We ran vdW-DF-cx on orthorhombic CaCl2 (space group Pnnm) and found that its lattice constant a is 6.160 Å, its lattice constant b is 6.458 Å and its lattice constant c is 4.127 Å. Experiment gives it a = 6.261, b = 6.429, c = 4.167 Å (298 K, X-ray powder diffraction, on the paper's own axes). When CaO4W (space group I41/a) is calculated with PBEsol (remark: the highest of several in any direction), the LO phonon at Γ is 885 cm⁻¹. We ran revPBE+D3 on C15 LaPt2 (space group Fd-3m) and found that its volume is 19 Å³ per atom. Measurements on LaPt2 (Fd-3m) find a volume of 19.43 Å³/atom (diffraction). When Ge3NaP3 (space group Pmc21) (on the r2SCAN structure) is calculated with evGW0, the calculated band gap is 2.1 eV. In experiments on it, the band gap is 2.06 eV (powder, diffuse reflectance). We ran B3LYP on IrSn2 (space group Fm-3m) and found that its volume is 22 Å³ per atom. Experiment gives it a volume of 21.22 Å³/atom (diffraction). We ran MS2 on phenacite-type Li2MoO4 and found that its volume is 13 Å³ per atom. Experiment gives it a volume of 13.49 Å³/atom (150 K, diffraction). When B2 AlPd (space group Pm-3m) is calculated with MS2, the lattice constant a is 3.045 Å. As measured, it has a = 3.049 Å (CsCl type, phase stable above 1128 K). When rock-salt FRb (space group Fm-3m) is calculated with r²SCAN+rVV10, the cohesive energy is 3.78 eV per atom. In the lab, it shows a cohesive energy of 3.68 eV per atom.